r2SCAN+rVV10 predicts that orthorhombic Ba3Ho2P4S16 in Pbcn has a volume per atom of 24.6 Å³/atom. In the lab, it shows a volume of 24.58 Å³/atom (293 K, diffraction). r2SCAN+D4 predicts that monoclinic LiYbW2O8 in P2/c has a volume per atom of 11.8 Å³/atom. Experimentally, it has a volume of 11.82 Å³/atom (diffraction). PBE+D3 predicts that HgIn2Se4 in I-4 has a lattice parameter along the a axis of 5.862 Å and a cell length c of 11.586 Å. As measured, it has a = 5.764, c = 11.8 Å (defect chalcopyrite, 298 K). rVV10 predicts that tetragonal Ba2Cu3O4Cl2 in I4/mmm has a total magnetic moment per atom of 0.07 Bohr magnetons per atom. BLYP gives orthorhombic CsSnI3 in Pnma (remark: it relaxed far from the starting structure) a calculated VBM–CBM gap of 1.22 eV. rVV10 predicts that Cu3SbSe3 in Pnma has a lattice parameter along the a axis of 8.025 Å, a b-axis length of 10.577 Å and a cell length c of 7.187 Å. In experiments on Cu3SbSe3 (Pnma), a = 7.981, b = 10.604, c = 6.834 Å (powder, X-ray diffraction, on the paper's own axes). revPBE predicts that NaCl-type KI (remark: of the electrons alone, at long wavelengths) has a real part of the refractive index of 1.62 and a linear birefringence of 0.000. Experiment gives KI (Fm-3m) a refractive index of 1.673 (at 500 nm). r2SCAN0 predicts that monoclinic TlCr5Se8 in C2/m has a volume per atom of 21.8 Å³/atom. In the lab, TlCr5Se8 (C2/m) shows a volume of 20.76 Å³/atom (diffraction).